Simulation summary

When Bi2O3 (P21/c) is measured, the volume is 16.47 Å³/atom (diffraction). At the DFT-r2SCAN level, alpha-Bi2O3 (P21/c) shows a V/N of 16.7 Å³/atom.
According to LAK, wurtz-stannite copper zinc silicon sulfide has an enthalpy of formation of -0.72 eV atom⁻¹.
In experiments on Mg2Pb (Fm-3m), the Debye temperature is 244 K (300 K). At the vdW-DF-cx level, magnesium plumbide (Mg$_{2}$Pb) (#225) shows a speed of sound for longitudinal waves of 3.71 km s⁻¹, a transverse acoustic velocity of 2.23 km s⁻¹ and a Debye temperature θ$_{D}$ of 245 K.
At the DFT (LDA) level, garnet-type Al$_{2}$Co$_{3}$O$_{12}$Si$_{3}$ (remark: in its own antiferromagnetic order) shows a magnetic moment of 0.00 Bohr magnetons per atom.
At the PBE0 level, magnesium aluminum oxide spinel (remark: the highest polar mode's) shows a transverse optical phonon frequency at the Γ point of 677 cm⁻¹.
Measurements on MnTiO3 (R-3) find a = 5.126 Å (ilmenite). At the r2SCAN+U level, ilmenite-type manganese(II) titanate shows a cell parameter a of 5.143 Å and a c-axis length of 14.290 Å.
At the vdW-DF3-opt2 level, Bi$_{3}$ClO$_{4}$ (#15) shows an enthalpy of formation of -1.39 eV atom⁻¹.
At the DFT-r2SCAN level, 2-manganese tetraphosphide shows a magnetic moment of 0.00 Bohr magnetons per atom.
As measured, BrInSb2Se4 (C2/m) has a band gap of 1.35 eV (UV-vis diffuse reflectance). According to PBE0, BrInSb$_{2}$Se$_{4}$ (#12) (geometry optimized at the r²SCAN+rVV10 level) has a calculated bandgap energy of 2.18 eV.
According to revPBE, AlC$_{3}$Ta$_{4}$ (#194) has an enthalpy of formation of -0.49 eV atom⁻¹.
When MoO2 (P21/c) is measured, the volume is 10.83 Å³/atom (diffraction). At the vdW-DF-cx level, monoclinic molybdenum dioxide (#14) shows a V/N of 10.9 Å³/atom.
As measured, GeS2 (P21/c) has a = 6.695, b = 16.037, c = 11.423 Å (monoclinic layered, single crystal, 300 K, single-crystal X-ray diffraction, on the paper's own axes). According to r2SCAN0, β-germanium(IV) sulfide has a cell parameter a of 6.760 Å, a b-axis lattice constant of 16.230 Å, a c-axis length of 12.219 Å and a crystallographic angle β of 91.09 deg.
In experiments on AgBr (Fm-3m), the zone-centre TO phonon is 79.6 cm⁻¹ (single crystal, 298 K). According to vdW-DF3-opt2, rock-salt AgBr (Fm-3m) has a transverse optical phonon frequency at the Γ point of 87.4 cm⁻¹.
At the DFT (LDA) level, half-Heusler niobium iron antimonide shows an enthalpy of formation of -0.41 eV atom⁻¹.
When LaRhO3 (Pnma) is measured, a = 3.94 Å (perovskite type, on the paper's own axes). According to DFT-HSE06, lanthanum rhodate (LaRhO$_{3}$) (#62) has a cell parameter a of 5.710 Å, a b-axis lattice constant of 7.865 Å and a c-axis length of 5.493 Å.
At the BLYP level, C$_{2}$LuNi (#38) shows a V/N of 12.2 Å³/atom.